Computed values

With SOGGA11-X, we obtain for Al2As4BGa in No. 25 (with the lattice vectors of GaAl2BP4) a computed band gap of 3.08 eV.
With hybrid DFT (HSE06), we obtain for Ga2NP in No. 123 a lowest optical phonon at the zone centre (negative if imaginary) of -262.9 cm⁻¹.
Calculations on As2Ga5InP4 in No. 1 with PET-OMat-S (machine-learned potential) (remark: without LO-TO splitting) yield a highest zone-center phonon frequency of 357 cm⁻¹.
Calculations on Ni4N in Pm-3m (-2.4% biaxial strain in the (001) plane) with OFR2 yield a density of states within about 0.2 eV of the Fermi level of 1.513 states/eV per atom, a spin polarisation near the Fermi level of -39.52 %, a largest spin moment on one atom of 0.649 μB, an energy relative to the unstrained cell of 17.34 meV/atom and a mean in-plane stress, positive in tension of -12.37 GPa.
Calculations on orthorhombic CuGeO3 with rVV10 (remark: not the ground state) yield a lowest optical phonon at the zone centre (negative if imaginary) of 57.79 cm⁻¹.
In experiments on Ag2GeS3 (Cmc21), the smallest direct gap is 2.13 eV (powder, UV-vis diffuse reflectance). With HSE03, we obtain for Ag2GeS3 in Cc a computed smallest direct gap of 1.403 eV.
Calculations on Zr3Te2Se in R32 with vdW-DF3-opt2 (remark: without LO-TO splitting) yield a highest zone-center phonon frequency of 232 cm⁻¹.
With hybrid DFT (HSE06), we obtain for Au3MgMn2 in No. 123 (remark: not the ground state) a computed band gap of 0.00 eV.
Experimentally, unstrained InSe (hexagonal) has a band gap of 1.32 eV (30 K). With hybrid DFT (HSE06), we obtain for rock-salt InSe in Fm-3m (+3% uniaxial strain along [001], other dimensions held) a computed band gap of 0.00 eV.
Calculations on Co4HfSc in No. 216 with WC yield a formation energy of -0.40 eV per atom.
With DFT (PBEsol), we obtain for Cl6NaV in No. 148 a lowest optical phonon at the zone centre (negative if imaginary) of 50.61 cm⁻¹.
Calculations on MgO3Sn in No. 11 (uniaxial strain ε = -0.8% along [010]) with DFT (r2SCAN) yield a computed smallest direct gap of 3.132 eV.
With AM05, we obtain for BaN2 in No. 15 a density of states within about 0.2 eV of the Fermi level of 0.471 states/eV per atom.
Calculations on BaCdZn in No. 12 (with the lattice vectors of BaZnIn) with DFT (PBEsol) yield a density of states within about 0.2 eV of the Fermi level of 0.643 states/eV per atom, a Drude plasma energy (mean over directions) of 3.073 eV and a resistivity times mean free path, ρλ (mean over directions) of 25.94 10⁻¹⁶ Ω m².
Calculations on Ca2Ga3Sr in No. 123 with PET-OMAD-S (machine-learned potential) yield a formation energy of -0.41 eV per atom.
In experiments on NbPt3 (P21/m), the volume is 15.35 Å³/atom (diffraction). With DFT (PBEsol), we obtain for NbPt3 in No. 194 a volume of 15.4 Å³ per atom.